ordered Ge<sub>0.8125</sub>Si<sub>0.1875</sub> [Cm, No. 8], -1% uniaxial strain along [010] by PET-OMAD-S (machine-learned potential) => volume 22.0 Å³/atom
cadmium chloride (CdCl<sub>2</sub>) [R-3m, No. 166], +1% uniaxial strain along [11-20] by LDA => volume 23.0 Å³/atom [observed: unstrained CdCl2 (R-3m): volume 24.94 Å³/atom (diffraction)]
ordered Mg<sub>0.5</sub>Zn<sub>0.5</sub>O [R3m, No. 160], at 3 GPa by LDA => volume 11.2 Å³/atom
Zr<sub>2</sub>Au [I4/mmm, No. 139] by PBE => volume 21.3 Å³/atom [observed: volume 20.52 Å³/atom (diffraction)]
ScAuAl [F-43m, No. 216] by r2SCAN => volume 20.9 Å³/atom
rock-salt lanthanum arsenide by PET-OMAD-S (machine-learned potential) => volume 28.9 Å³/atom [observed: volume 28.72 Å³/atom (diffraction)]
In<sub>3</sub>GaSe<sub>3</sub>S [P3m1, No. 156], at 8 GPa by PET-OMat-S+D3(BJ) (machine-learned potential) => volume 23.1 Å³/atom
cobalt (Co) [Fm-3m, No. 225] by RPBE => volume 11.2 Å³/atom [observed: volume 11.13 Å³/atom (diffraction)]